Computed values

At the DFT-LDA level, GeI4 (P-43m) shows a calculated minimum direct band gap of 0.831 eV.
At the SCAN level, SrPbZr$_2$O$_6$ (#123) (remark: doubtful) shows a hole effective mass (harmonic mean over directions) of 1.626 m_0.
According to GGA-PBEsol, ordered Nb$_{0.5}$Ta$_{0.5}$C (#123) has a min. optical phonon freq. at Γ (imag. as negative) of 181.6 cm-1.
According to PET-OMat-S (machine-learned potential), ordered Ga$_{0.5}$Al$_{0.5}$P$_{0.75}$As$_{0.25}$ (#38) has an average volume per atom of 21.5 A^3/atom.
At the GGA-PBEsol level, ScBa$_2$Cu$_3$O$_7$ (#47) (under an applied pressure of 8 GPa) shows a DOS near E$_F$ (about ±0.4 eV) of 0.261 states/eV per atom.
At the PBE+U level, EuAg$_4$C$_4$ (#86) shows a formation energy per atom of 0.59 eV per atom.
According to GGA-PBE, Co$_2$NiSi$_6$ (#164) ((11-20) plane strained biaxially by +1.2%) has a lattice strain Δd/d$_0$ of the (11-20) planes of -0.903 %.
According to SCAN, NbSi$_3$C$_2$Ge$_2$ (#156) (under an applied pressure of 6 GPa) has a DOS near E$_F$ (about ±0.4 eV) of 0.340 states/eV per atom.
According to r²SCAN, SnSe (P42/mmc) (on the lattice of PtSe) has a ⟨d$_{NN}$⟩ of 2.439 Å and a mean distance between the tin site and the 4 closest atoms of 2.439 Å.
According to GGA-PBEsol, rutile PdO$_2$ has a formation energy per atom of -0.40 eV per atom.
According to GGA-PBEsol, NbWO$_4$ (#14) (under an applied pressure of 4 GPa) has a DOS near E$_F$ (about ±0.4 eV) of 0.910 states/eV per atom.
At the rVV10 level, ordered Ga$_{0.25}$Al$_{0.75}$N (#215) (remark: doubtful) shows a hole effective mass (harmonic mean over directions) of 0.625 m_0.
According to GGA-PBEsol, Co$_3$PtSi$_4$ (#146) (under uniaxial strain of +2% in the [0001] direction) has a DOS near E$_F$ (about ±0.2 eV) of 0.443 states/eV per atom.
According to GGA-PBE, CsCl-type CsAu (#221) has an average volume per atom of 41.8 A^3/atom. Experiment gives it a volume of 38.60 Å³/atom (293 K, diffraction).
According to GGA-PBEsol, HfWTi$_2$O$_8$ (#6) (under uniaxial strain of -4.5% in the [100] direction) has a DOS near E$_F$ (about ±0.4 eV) of 0.483 states/eV per atom, a strain energy of 8.961 meV/atom and a stress along the uniaxial loading direction (positive for tension) of -5.355 GPa.
At the PET-OMat-S (machine-learned potential) level, Ca$_2$ZnGe$_3$H$_2$ (#6) (remark: without LO-TO splitting) shows a highest-frequency Γ mode without LO–TO splitting of 1242 cm-1.
At the r²SCAN level, a sheet of Al5InTe3Se3 (+4% biaxial strain in its plane) shows an electron band mass of 0.23 m_0.
According to r2SCAN+rVV10, ordered Mg$_{0.5}$Zn$_{0.5}$HfO$_3$ (#146) (remark: doubtful) has a hole effective mass (harmonic mean over directions) of 2.247 m_0.
According to GGA-PBEsol, ordered W$_{0.5}$Mo$_{0.5}$B$_2$ (#164) ((0001) plane strained biaxially by +1.2%) has a lattice strain Δd/d$_0$ of the (0001) planes of -0.565 %.
At the PBE+D3(BJ) level, InB$_5$N$_6$ (#38) shows a calculated density of 3.366 g/cm³, a ⟨d$_{NN}$⟩ of 1.497 Å, a unit-cell parameter a of 6.590 Å, a b of 2.626 Å, a lattice parameter c of 14.42 Å and a mean distance between the indium site and the 3 closest atoms of 1.895 Å.
At the vdW-DF level, MnAu (#221) shows a DOS near E$_F$ (about ±0.4 eV) of 0.623 states/eV per atom and a largest atomic spin magnetic moment of 4.197 Bohr magnetons. Experimentally, MnAu (body-centred tetragonal, c/a < 1, P4/mmm) has an ordered moment of 4.2 μB (for Mn).
According to HSEsol, Cs$_4$TiSnCl$_{12}$ (#123) has a calculated minimum direct band gap of 3.677 eV.
At the GW (G0W0@PBE) level, Al2PSb (R3m) shows a calculated band gap E$_g$ of 1.16 eV.
According to GGA-PBEsol, ordered Zr$_{0.5}$Ti$_{0.5}$O$_2$ (#119) (under uniaxial strain of +1.2% in the [110] direction) has a mean transverse strain ε$_{trans}$ of -0.498 %.